DFT results

crystal & symmetry & case & theory & remark & result & measured \\
\hline
AgCu2I3 & I-4m2 & - & WC & - & direction-averaged hole mass m$_{h}$ (harmonic mean) 0.363 m_e & - \\
tetragonal CaSrSn$_{2}$O$_{6}$ & P4/mmm, No. 123 & - & DFT-PBEsol & - & mass density 5.791 g/cm^3; mean nearest-neighbour (NN) spacing 2.184 Å; lattice parameter a 4.044 Å; lattice parameter c 8.086 Å; average nearest-neighbor distance at the 12-coordinate Ca site 2.843 Å & - \\
trigonal AgBiSe$_{2}$ & P3m1, No. 156 & - & PBE+D3(BJ) & - & calculated band gap 1.1 eV & AgBiSe2 (P-3m1): band gap 0.6 eV (at an unstated temperature) \\
monoclinic HfSi$_{5}$N$_{8}$ & Pm, No. 6 & - & DFT-PBEsol & - & formation energy from the elements -1.1 eV per atom & - \\
rhombohedral CoCdSi$_{2}$As$_{2}$ & R3m, No. 160 & - & AM05 & - & electronic density of states near the Fermi level (within about 0.2 eV) 0.553 states/eV per atom & - \\
tetragonal Hf$_{2}$GeSiO$_{8}$ & I$\bar{4}$m2, No. 119 & - & LAK & doubtful: it includes the strain energy of another functional's geometry & formation energy from the elements -3.2 eV per atom & - \\
InLiSe & P4/mmm & - & DFT-PBE & - & elastic modulus C$_{33}$ 105.5 GPa; elastic modulus C$_{44}$ 4.21 GPa; ν$_{VRH}$ 0.288 & - \\
trigonal Ge$_{2}$As$_{2}$Te$_{5}$ & P$\bar{3}$m1, No. 164 & +1% uniaxial strain along [11-20] & PBE0@PBE & doubtful: the step to a band edge, which was taken from another method's bands, may not hold here & calculated smallest direct gap 1.090 eV & - \\
trigonal PbHgS$_{2}$ & P3m1, No. 156 & - & PET-OMat-S+D3(BJ) (machine-learned potential) & - & formation energy from the elements -0.2 eV per atom & - \\
Cs2Ba3Sr3 & R3m & +2% uniaxial strain along [0001], other dimensions held & DFT-PBE & - & mean nearest-neighbour (NN) spacing 4.429 Å; minimum first-shell coordination distance d$_{min}$ of Cs 4.428 Å; maximum first-shell bond length around cesium 4.562 Å & - \\
rhombohedral CdCuSn$_{2}$O$_{6}$ & R3, No. 146 & - & DFT-PBE & - & mass density 6.722 g/cm^3; mean nearest-neighbour (NN) spacing 2.094 Å; lattice parameter a 5.465 Å; lattice parameter c 14.60 Å; average nearest-neighbor distance at the 3-coordinate Cu site 2.103 Å & - \\
tetragonal SrLa$_{2}$Cu$_{2}$O$_{6}$ & I4/mmm, No. 139 & - & PBE+D3 & - & volume 13 A^3/atom & - \\
trigonal SrZn$_{2}$As$_{2}$ & P$\bar{3}$m1, No. 164 & - & DFT-PBE & - & lattice parameter a 4.263 Å; lattice parameter c 7.318 Å; mass density 5.309 g/cm^3; mean nearest-neighbour (NN) spacing 2.686 Å & a = 4.223, c = 7.268 Å (powder X-ray diffraction) \\
rhombohedral ZrMoCN & R3m, No. 160 & - & DFT (r2SCAN) & - & formation energy from the elements -0.9 eV per atom & - \\
brookite (TiO$_{2}$) & - & -2% uniaxial strain along [001] & PET-OMAD-S (machine-learned potential) & - & volume 11 A^3/atom & unstrained TiO2 (Pbca): volume 10.72 Å³/atom (diffraction) \\
orthorhombic ordered PbS$_{0.75}$Se$_{0.25}$ & Fmmm, No. 69 & - & RPBE & - & calculated band gap 0.5 eV & - \\